Simulation summary

Within r2SCAN, MoSc2N in #11 is found to have a density ρ of 5.19 g/cm3, a decomposition energy (negative if stable) of 249 meV/atom, a cohesive energy (E_coh) of 5.47 eV per atom and an electronic density of states at the Fermi level N(EF) of 0.39 per eV per atom.

ZnBaSbTe4 in #13 was studied in r2SCAN, where its density ρ equals 5.28 g/cm3 and its cohesive energy (E_coh) equals 2.94 eV per atom.

Within r2SCAN+rVV10, ZrInAgTe4 in #8 is found to have an average volume per atom of 32.4 Å³ per atom.

BSe in #166 was studied in r2SCAN+rVV10, where its density ρ equals 4.59 g/cm3, its decomposition energy (negative if stable) equals 12 meV/atom and its cohesive energy (E_coh) equals 4.73 eV per atom.

A (1 1 2) slab of SrPbSe2O8 in #82 was studied in r2SCAN, where its γ_surf equals 0.50 J/m².

Within r2SCAN, Cs2Te in #164 is found to have an E_form of -1.12 eV per atom. As measured, Cs2Te (Pnma) has a formation enthalpy of -363 kJ/mol, or -1.254 eV per atom (at 298.15 K, by solution calorimetry).

Within r2SCAN, CuNi2Mo in #123 is found to have an average volume per atom of 11.9 Å³ per atom.

Within r2SCAN, MoScAgO5 in #12 is found to have an average volume per atom of 16.4 Å³ per atom.

The (110) surface of CrCoAl2 in P4/mmm was studied in PBEsol, where its γ_surf equals 2.02 J/m².

Within r2SCAN, RuW2Si3 in #143 is found to have an average volume per atom of 13.9 Å³ per atom.

HfPdSi in Pnma (start: HSE06) was studied in G₀W₀@HSE06 with spin-orbit coupling, where its energy margin of the class assignment at the G0W0 level equals 1.29 eV, its signed inversion gap at the G0W0 level (negative when bands are inverted) equals -1.29 eV and its lasting inversion energy from one-shot GW equals -1.29 eV.

MoCuO3 in #15 was studied in r2SCAN+U, where its shear modulus of elasticity equals 76 GPa and its Young's modulus E equals 204 GPa.

Within r2SCAN, Y4BiO4I in Cmmm is found to have an E_form of -3.05 eV per atom.

Within r2SCAN+U, Cu2Co3O5 in P3m1 is found to have a density ρ of 6.23 g/cm3 and a decomposition energy (negative if stable) of 48 meV/atom.

Within r2SCAN, ZnZr6O in #2 is found to have a bulk modulus B0 of 112 GPa.

Cm6NiSb2 in P-6 was studied in r2SCAN, where its density ρ equals 11.58 g/cm3, its decomposition energy (negative if stable) equals 104 meV/atom, its cohesive energy (E_coh) equals 4.16 eV per atom and its electronic density of states at the Fermi level N(EF) equals 0.66 per eV per atom.

Within r2SCAN, a (1 0 -1) slab of FeSi in #14 is found to have an electron work function of 4.61 eV.

AlMn3B in #221 was studied in SCAN, where its average volume per atom equals 13.0 Å³ per atom.

Within HSE06, BaAu2As2O8 in #2 is found to have a computed smallest direct gap of 2.55 eV.

Within r2SCAN+rVV10, Zr4Sc3S7 in #174 is found to have a shear modulus of elasticity of 89 GPa and a Young's modulus E of 217 GPa.

Within r2SCAN0, Li3AlF6 in Pna21 is found to have a computed Eg of 12.22 eV.

Within r2SCAN+rVV10, AlIn2AsP2 in #3 is found to have a decomposition energy (negative if stable) of 18 meV/atom.

Within r2SCAN, ZnCu3O4 in #21 is found to have an E_form of -0.95 eV per atom.

MnRuGa in I-4m2 was studied in r2SCAN, where its average volume per atom equals 16.4 Å³ per atom.

CaSn2O4 in Imma was studied in r2SCAN, where its net magnetic moment μ equals 0.00 μB per atom.

RuTiS3 in #6 was studied in r2SCAN+rVV10, where its net magnetic moment μ equals 0.00 μB per atom.

Within r2SCAN, Re2Si in #55 is found to have a density ρ of 16.11 g/cm3, a decomposition energy (negative if stable) of 7 meV/atom, a cohesive energy (E_coh) of 6.83 eV per atom and an electronic density of states at the Fermi level N(EF) of 0.43 per eV per atom.

W3Fe2Mn6O18 in #1 was studied in r2SCAN+U, where its largest atomic magnetic moment equals 4.13 μB, its magnetization equals 0.70 T and its energy by which FM order is favored over the best competing order equals -87 meV per magnetic atom.

rock-salt NaF in #225 was studied in r2SCAN0, where its E_form equals -3.01 eV per atom. Measurements on it find a formation enthalpy of -573.6 kJ/mol, or -2.972 eV/atom (villiaumite, 298 K).

MnTa4C3 in #194 (non-spin-polarized) was studied in r2SCAN, where its E_form equals -0.41 eV per atom.

NbLi2F6 in #162 was studied in r2SCAN, where its shear modulus of elasticity equals 32 GPa and its Young's modulus E equals 82 GPa.

OsTm4NdTe4 in #8 (compare: mixture) was studied in LDA against the same mixture relaxed again, where its LDA energy relative to the mixture of competing phases equals 90 meV/atom.